First-principles data

Al3NPAs [P3m1], at 4 GPa by r2SCAN0 -> volume 17 Å³ per atom
Ti2Cd [I4/mmm, #139] by PET-OMat-S (machine-learned potential) -> volume 18 Å³ per atom [measured: volume = 18.36 Å³/atom (diffraction)]
CdZn5S3Se3 [P3m1, #156] by PET-OMat-S (machine-learned potential) -> volume 23 Å³ per atom
rock-salt CaTe [Fm-3m], at 1.5 GPa by r2SCAN+rVV10 -> enthalpy relative to the NiAs type structure -45.25 meV/atom
Ag3CuIn2 [Pm, #6], shear strain of +2.25% between the [001] and [010] directions by r2SCAN+SOC -> density of states within about 0.2 eV of the Fermi level 0.257 states/eV per atom, energy relative to the unstrained cell 1.060 meV/atom, shear stress 0.761 GPa
Cu3VSSe3 [R3m, #160] by MN12-L -> hole mass (harmonic mean over directions) 0.616 m_e
LuRu [Pm-3m, #221] by OFR2 -> volume 18 Å³ per atom [measured: volume = 18.45 Å³/atom (diffraction)]
BaAg2Sn [R-3m, #166] by rev-vdW-DF2 -> formation energy -0.3 eV per atom
Cd2Hg3S3Se2 [Imm2, #44], +2.4% (001) biaxial strain by HSE06 hybrid DFT -> theoretical smallest direct gap 0.654 eV, energy relative to the unstrained cell 4.464 meV/atom, mean in-plane stress, positive in tension 1.088 GPa
MgInAlSe4 [I-4, #82] by PET-MAD-S 1.6 (machine-learned potential) -> formation energy -1.1 eV per atom
LuIrF6 [R-3, #148] by GGA-PBEsol -> formation energy -2.6 eV per atom
Sb2Te5 [C2/m, #12] by vdW-DF3-opt1 -> formation energy 0.0 eV per atom
Ti4WCu3 [P4/mmm, #123] by GGA-PBEsol -> elastic Debye temperature 346.4 K
CsKRb2Mg4P4 [I4mm], +2% biaxial strain in the (100) plane, other dimensions held by GGA-PBEsol -> energy relative to the unstrained cell 4.020 meV/atom, mean in-plane stress, positive in tension 1.144 GPa
Ga3BAs4 [R3m, #160] by r2SCAN0 -> theoretical band gap 1.6 eV
MoAs2 [C2/m], +1.5% uniaxial strain along [001] by r2SCAN meta-GGA -> lowest optical phonon at the zone centre (negative if imaginary) 138.7 cm⁻¹
Sc4B2SbTe [P-6m2, #187] by vdW-DF2 -> formation energy -0.5 eV per atom
Ni2Ge2STe3 [R3m, #160] by optB88-vdW (remark: doubtful: it includes the strain energy of another functional's geometry) -> formation energy -0.1 eV per atom
Rb2ZnGeSe4 [I-42m, #121], -1% (100) biaxial strain by GGA-PBEsol (remark: without LO-TO splitting) -> highest zone-center phonon frequency 280 cm⁻¹
In2Al3As3P2 [Imm2, #44] by GGA-PBEsol (remark: without LO-TO splitting) -> highest zone-center phonon frequency 409 cm⁻¹
BaMgCu [P4/nmm, #129] by r2SCAN meta-GGA -> density of states within about 0.4 eV of the Fermi level 0.706 states/eV per atom
GaAl2As3 [Pmn2_1, #31] by PET-OMat-S (machine-learned potential) -> elastic Debye temperature 359.1 K
ScZr2PdCu2Al3 [Amm2] by PET-OMAD-S (machine-learned potential) -> shear modulus (Hill average) 47.81 GPa, Young's modulus (Hill average) 125.9 GPa, Poisson's ratio (Hill average) 0.317, longitudinal speed of sound in a polycrystal 5.443 km/s, transverse speed of sound in a polycrystal 2.820 km/s, elastic Debye temperature 368.2 K
Mg2SSe [P-4m2, #115] by rSCAN (remark: doubtful: it includes the strain energy of another functional's geometry) -> formation energy -1.2 eV per atom